Computed values

Hf4NiSi (P4/mcc)
functional: DFT-PBE
maximum atom-resolved spin moment: 0.000 μB

As2Cl12Cs4Mn (R-3m), under uniaxial strain of +0.75% in the [1-100] direction
functional: DFT-PBE
maximum atom-resolved spin moment: 4.658 μB

molybdenum(IV) selenide, sheet, uniaxial strain of +2.4% in the sheet plane, transverse to the shortest primitive vector, no Poisson relaxation
functional: DFT-PBE
avg. NN distance rNN: 2.546 Å
thickness t measured between outermost atomic centres: 3.312 Å
d_min(Se–first shell): 2.546 Å
maximum first-shell Se–neighbour separation r_max: 2.562 Å

NbW (Cmmm), +1.5% [010] uniaxial strain, lateral dimensions fixed
functional: PET-OMat-S (machine-learned potential)
energy relative to the unstrained structure: 3.571 meV atom⁻¹
applied uniaxial stress (σ > 0 for tension): 4.415 GPa

W4S7Se (P3m1)
functional: PBE+D3(BJ)
calculated energy band gap: 0.76 eV

KAu4In6 (P-6m2)
functional: DFT (LDA)
volume: 22.1 A^3/atom
observed: volume 22.70 Å³/atom (293 K, diffraction)

ordered Hf0.6Zr0.4STe (P3m1), +1% equibiaxial strain in (0001)
functional: PBE+D3(BJ)
remark: doubtful
average DOS within approximately ±0.4 eV of the Fermi level: 0.242 states/eV per atom

Cd2O6SnTi (R3), +2% biaxial strain parallel to (0001), zero out-of-plane strain
functional: DFT-HSE06
calculated energy band gap: 3.52 eV

Cd5HgS2Se4 (P3m1), +1.6% biaxial strain in the (0001) plane
functional: DFT-PBE
strain along the (0001) plane normal: -1.325 %

ordered MoSSe0.5Te0.5 (P3m1), +1% biaxial strain parallel to (0001), zero out-of-plane strain
functional: rVV10
calculated energy band gap: 0.17 eV

brannerite-type cadmium metavanadate (C2/m), +3% biaxial strain parallel to (010), zero out-of-plane strain
functional: revPBE
directional harmonic mean hole mass ⟨1/mh*⟩⁻¹: 1.353 m_e

SiTiV (R3m)
functional: DFT-PBEsol
volume: 15.3 A^3/atom

Sb3ScSe2Te4 (Pm)
functional: PBE+D3(BJ)
electron effective mass m*: 0.27 m_e

Ba2FeTaO6 (P4/mmm)
functional: CHGNet 0.3.0 (machine-learned potential)
remark: not the ground state
volume: 13.9 A^3/atom

ordered Cd0.25Zn0.75O (I-42m)
functional: DFT-r2SCAN
crystallographic density Dx: 6.003 g/cm³
avg. NN distance rNN: 2.004 Å
a-axis length: 4.710 Å
⟨dNN⟩ (Cd site, 4-fold coordination): 2.193 Å

GaTe, sheet, +2% uniaxial strain in its plane, at right angles to a shortest lattice vector
functional: HSE06@PBE
CBM depth below vacuum: 3.16 eV

ordered Hf0.5Ti0.5N (P-3m1)
functional: DFT-PBE
remark: doubtful
average DOS within approximately ±0.2 eV of the Fermi level: 0.347 states/eV per atom

CuGaSb2Se5 (P3m1)
functional: PBE+D3(BJ)
a-axis length: 3.897 Å
cell length c: 15.31 Å
crystallographic density Dx: 6.364 g/cm³
avg. NN distance rNN: 2.696 Å

CoPb3S4 (Cmmm)
functional: SevenNet-0 (machine-learned potential)
remark: not the ground state; without LO-TO splitting
top zone-centre optical mode: 255 cm⁻¹

LiCaIn2 (F-43m)
functional: revPBE
E_form: -0.29 eV atom⁻¹

ordered Ga0.2Sc0.6Al0.2N (Cm)
functional: HSEsol
calculated energy band gap: 1.86 eV

HfMoN2 (P-3m1), +1.6% biaxial strain in the (11-20) plane, other dimensions held
functional: DFT-PBEsol
average DOS within approximately ±0.2 eV of the Fermi level: 0.290 states/eV per atom
Fermi velocity averaged over the Fermi surface: 3.640 10⁵ m/s

Sr2NCl (R-3m), -1% biaxial strain in the (0001) plane
functional: CHGNet 0.3.0+D3(BJ) (machine-learned potential)
energy relative to the unstrained structure: 1.085 meV atom⁻¹
average in-plane normal stress (+ tensile, − compressive): -0.815 GPa

ordered CaSn0.5Ge0.5F4 (P4mm)
functional: rVV10
E_form: -3.11 eV atom⁻¹